formula & space group & case & method & remark & result & measured \\
\hline
HfZrN$_2$ & P$\bar{3}$m1 & +1.5% [11$\bar{2}$0] uniaxial strain & MACE-MPA-0 (machine-learned potential) & - & mean atomic volume 12 Å³/atom & - \\
Ba$_2$ZrTiO$_6$ & Amm2 & - & revPBE & - & ΔH$_f$ -3.2 eV/atom & - \\
TiTaC & P3m1 & - & DFT-PBEsol & - & ΔH$_f$ -0.6 eV/atom & - \\
MnRu & Pm-3m & - & DFT-PBEsol & - & degree of spin polarisation around E$_F$ 63.35 %; largest single-site spin moment (m$_{max}$) 2.845 μB & - \\
GeBiSbTe4 & - & atomically thin sheet, +2% uniaxial strain in its plane, at right angles to a shortest lattice vector & DFT-PBE & doubtful & ionization energy 5.3 eV & - \\
GaAlNP & Pmm2 & +1% (001) biaxial strain & r2SCAN+D3(BJ) & - & mean atomic volume 15 Å³/atom & - \\
ordered AlTe$_{0.25}$Se$_{0.25}$S$_{0.5}$ & P3m1 & - & rVV10 & without LO-TO splitting & ω$_{max}$(Γ) 446 cm^-1 & - \\
Pt3PdGeSi3 & Pm & +4.5% biaxial strain in the (100) plane, other dimensions held & DFT (r2SCAN) & - & electronic DOS in a window of about ±0.2 eV centered on the Fermi energy 0.292 states/eV per atom & - \\
InAl$_2$F$_9$ & P4/mmm & - & HSE06@PBE & - & theoretical min. direct gap 7.500 eV & - \\
2H-ZnS & - & +1% (0001) biaxial strain & PET-MAD-S 1.6 (machine-learned potential) & - & mean atomic volume 20 Å³/atom & unstrained ZnS (P63mc): volume 19.81 Å³/atom (diffraction) \\
VS$_2$ & - & free-standing 2D crystal & DFT (r2SCAN) & doubtful & magnetic moment per atom 0.3 μ_B/atom & - \\
CuTaCo$_2$ & P4/mmm & - & DFT-PBE & - & mean atomic volume 13 Å³/atom & - \\
YScN$_2$ & P4/mmm & -4.5% [100] uniaxial strain & PET-OMat-S (machine-learned potential) & - & E$_{strained}$ − E$_{unstrained}$ 28.56 meV/atom; uniaxial stress (+ tensile, − compressive) -15.68 GPa & - \\
FeGa$_3$ & P4$_2$/mnm & at the lattice parameters of OsGa$_3$ & DFT (r2SCAN) & - & m$_h$* (harmonic average over directions) 1.130 m₀ & - \\
Ba$_7$CaZr$_8$O$_{24}$ & Pm$\bar{3}$m & - & rigid-ion Morse (force field) & - & mean atomic volume 15 Å³/atom & - \\
Zn$_2$SSe & P$\bar{4}$m2 & - & HSE06@PBE & - & theoretical min. direct gap 2.731 eV & - \\
Hf$_2$GeSiO$_8$ & I$\bar{4}$m2 & at the lattice parameters of Hf$_2$SnSiO$_8$ & mBJ & - & theoretical band gap E$_g$ 6.0 eV & - \\
paraelectric LiNbO3 & R-3c & - & DFT-PBE & - & mean atomic volume 11 Å³/atom & volume 10.29 Å³/atom (diffraction) \\
B1 CdSe & - & - & r2SCAN+D4 & - & mean atomic volume 23 Å³/atom & CdSe (P63mc): volume 28.05 Å³/atom (diffraction) \\
MoNb7N8 & P2/m & - & PET-OMat-S (machine-learned potential) & - & isotropic shear modulus μ (Hill approximation) 85.50 GPa; Young's modulus E in the Hill approximation 232.8 GPa & - \\
Ge$_3$Si$_{11}$ & R3m & -0.5% [0001] uniaxial strain & revTPSS & doubtful: the gap is so narrow that the bands may be inverted & m$_h$* (harmonic average over directions) 0.203 m₀ & - \\
SnO2 & P6222 & - & DFT-PBE & - & mean atomic volume 23 Å³/atom & SnO2 (P42/mnm): volume 11.91 Å³/atom (diffraction) \\
Ga4AlAs5 & Cm & +1% uniaxial strain along [010] & PW91 & - & effective mass of electrons 0.03 m₀ & - \\
GeSiO$_4$ & F$\bar{4}$3m & - & DFT-PBEsol & - & mean atomic volume 19 Å³/atom & - \\
ScNi$_2$O$_4$ & P$\bar{1}$ & - & DFT (r2SCAN) & - & magnetic moment per atom 0.1 μ_B/atom & - \\
SiCO$_4$ & Cmmm & - & PBE+D3(BJ) & doubtful & m$_h$* (harmonic average over directions) 1.670 m₀ & - \\
TaMoSe$_3$Te & P3m1 & - & DFT (LDA) & - & electronic DOS in a window of about ±0.2 eV centered on the Fermi energy 0.574 states/eV per atom & - \\
Cd$_2$STe & P3m1 & - & PBE+D4 & - & mean atomic volume 30 Å³/atom & - \\
Ge3C5 & P-43m & - & GW (G0W0 from PBEsol) & - & theoretical band gap E$_g$ 1.9 eV & - \\
GaBN$_2$ & P3m1 & - & DFT-PBEsol & - & m$_h$* (harmonic average over directions) 0.755 m₀ & - \\
CuGaAsCl & I2$_1$2$_1$2$_1$ & -2.4% (100) biaxial strain & DFT-PBE & - & distance from Ga to its farthest first-shell neighbor 2.614 angstrom; relative change in the (100) interplanar spacing 2.350 % & - \\
Ta$_2$NbCN$_2$ & Pm & - & DFT (r2SCAN) & doubtful: it includes the strain energy of another functional's geometry & ΔH$_f$ -1.0 eV/atom & - \\